Computed values

DFT-PBEsol predicts that NaLiZnGeSe4 (Pc) has a Θ_D (elastic) of 186.6 K. DFT-r2SCAN predicts that Rb4AuCl3 (Pm-3m) has a lowest optical phonon frequency at Γ (imaginary shown as negative) of 24.92 cm-1. HSEsol+SOC predicts that NiSi (P4/nmm) (on the lattice of PdSi) (remark: without LO-TO splitting) has an ω_max(Γ) of 295 cm-1. As measured, NiSi (Pnma) has a highest zone-centre phonon of 398 cm⁻¹ (film, Raman scattering at room temperature). DFT-PBEsol gives Sr2TlGa3P4 (Cm) (remark: doubtful: it relaxed to a cell whose proportions differ from the given one's by over 8%) an average volume per atom of 23.1 Å³/atom. DFT-PBEsol predicts that VIrGe (F-43m) (remark: doubtful) has a static ε_r of 44.3. DFT-PBEsol predicts that CoIrSi4 (R-3m) has a lowest optical phonon frequency at Γ (imaginary shown as negative) of 92.01 cm-1, a basal-plane ρ_e-ph at 300 K of 20.75 uOhm cm, a phonon contribution to the c-axis resistivity at 300 K of 42.17 uOhm cm, an electron-phonon coupling strength λ of 0.767 and an electron mean free path (EMFP) at 300 K of 4.921 nm. PET-MAD-S 1.6 (machine-learned potential) predicts that La2Cu3Ge (Pmm2) has a bulk modulus K of 76 GPa. DFT-HSE06 gives HfTiRuN3 (I4mm) a computed E_gap of 0.00 eV. DFT-r2SCAN predicts that Mg2BeHgZn2Te6 (C2) has a computed minimum direct band gap of 1.684 eV. PET-OMat-S (machine-learned potential) gives InAl3P2Sb2 (R3m) (remark: without LO-TO splitting) an ω_max(Γ) of 418 cm-1. PET-MAD-S 1.6 (machine-learned potential) predicts that SrAu5 (F-43m) has a polycrystalline shear modulus in the Voigt-Reuss-Hill approximation of 24.62 GPa, a Hill-averaged Young's modulus of 68.27 GPa, an elastic stiffness c11 of 125.7 GPa, an elastic stiffness c12 of 87.74 GPa, an elastic stiffness c44 of 29.28 GPa and a Poisson's ratio (Hill) of 0.387. DFT-r2SCAN gives RbLuTe2 (P6_3/mmc) a density of 5.884 g/cm^3, a mean NN distance of 3.207 Å, an a of 4.443 Å, a unit cell dimension c of 17.02 Å and an average distance from the Lu site to its 6 nearest neighbors of 3.062 Å. PET-MAD-S 1.6 (machine-learned potential) gives AlIn3NP3 (Cm) a lowest optical phonon frequency at Γ (imaginary shown as negative) of 60.06 cm-1. DFT-PBEsol predicts that Lu2C3N6 (R32) (+2.25% biaxial strain in the (10-10) plane, other dimensions held) (remark: without LO-TO splitting) has an ω_max(Γ) of 2022 cm-1. When unstrained Lu2C3N6 (R-3c) is measured, the highest zone-centre phonon is 2080 cm⁻¹ (infrared). DFT-PBEsol predicts that Cd2SnSeS3 (Cm) has a polycrystalline shear modulus in the Voigt-Reuss-Hill approximation of 13.07 GPa, a Hill-averaged Young's modulus of 33.77 GPa, a highest zone-center phonon frequency of the computed cell of 335.6 cm-1, a ΔH_mix relative to Cd2SnSe4 (I-42m) and Cd2SnS4 (I-42m) of 0.958 meV/atom, a Poisson's ratio (Hill) of 0.292 and a longitudinal sound velocity v_l (polycrystalline) of 3.094 km s⁻¹. DFT-PBEsol predicts that CsKLi2Te2 (P4mm) has an orientationally averaged electronic relative permittivity ε_r,∞ of 4.680, a static refractive index n(0) averaged over directions of 2.163 and a double refraction (n_e − n_o) of -0.091. TM gives Ba2AuCu (R3m) (remark: doubtful: it includes the strain energy of another functional's geometry) a formation energy per atom of -0.25 eV per atom. DFT-HSE06 gives Sc2YAl2N5 (R3m) (+3% biaxial strain in the (0001) plane) a computed minimum direct band gap of 2.473 eV, a strain energy E_s of 29.50 meV/atom and an average in-plane stress (tensile positive) of 14.02 GPa. DFT-PBEsol gives Ga6P3Sb2As (Cm) a bulk modulus K of 68 GPa. PBEsol+SOC gives Mo2InGaO6 (Pm) a net spin moment of 0.39 μB/atom. DFT-PBEsol gives LuWN3 (Pm) an average distance from the Lu site to its 6 nearest neighbors of 2.275 Å. HISS gives In2Ga3Al2P7 (R3m) a computed minimum direct band gap of 2.210 eV. TASK predicts that KNaCs2Se2 (P4mm) has a computed E_gap of 3.92 eV. DFT-PBEsol predicts that RbKMgH4 (I4mm) (at 10 GPa) has an average volume per atom of 12.5 Å³/atom.